Compound & Space group & Case & Theory & Atomic volume [Å^3/atom] & measured \\
\hline
AgKO$_{2}$ & Pmmm & (001) biaxial strain, ε = -1% & r²SCAN & 15 & - \\
KNCO & R3m & - & OFR2 & 19 & - \\
α-B & R$\bar{3}$m & uniaxial strain ε = +0.8% along [11$\bar{2}$0] & PBEsol & 7 & unstrained B (R-3m): volume 7.32 Å³/atom (diffraction) \\
Cu2ZnGeTe4 & Ama2 & - & SG4 & 26 & - \\
Ruddlesden-Popper SnSr$_{2}$O$_{4}$ & I4/mmm & at p = 3 GPa & PET-MAD-S 1.6 (machine-learned potential) & 15 & - \\
Sr2LiAgIn4Si2 & Amm2 & - & HSE06 & 24 & - \\
OsBa$_{2}$P$_{2}$ & I4/mmm & at p = 1 GPa & PBEsol & 28 & - \\
Ru$_{2}$ScKO$_{6}$ & P4/mmm & - & SevenNet-l3i5 (machine-learned potential) & 12 & - \\
AlNa$_{2}$H$_{5}$ & P4/mmm & - & PET-OMAD-S (machine-learned potential) & 12 & - \\
PtNi$_{3}$Pd$_{8}$ & P1 & uniaxial strain ε = +0.8% along [100] & PBEsol & 14 & - \\
RbHgBr3 & Pm-3m & - & r²SCAN & 35 & - \\
kravtsovite (Ag$_{2}$PdS) & - & - & r²SCAN & 17 & - \\
Heusler SnCuNi$_{2}$ & - & uniaxial strain ε = +1% along [110] & PBEsol & 13 & unstrained SnCuNi2 (Fm-3m): volume 13.05 Å³/atom (diffraction) \\
K$_{6}$OSe$_{2}$ & P$\bar{3}$m1 & - & r²SCAN & 29 & - \\
rutile SnO$_{2}$ & - & uniaxial strain ε = +1.6% along [110] & PBEsol & 12 & unstrained SnO2 (P42/mnm): volume 11.92 Å³/atom (diffraction) \\
WS2 & P-6m2 & at 1.5 GPa & r2SCAN+D3(BJ) & 19 & WS2 (R3m) at ambient pressure: volume 17.74 Å³/atom (diffraction) \\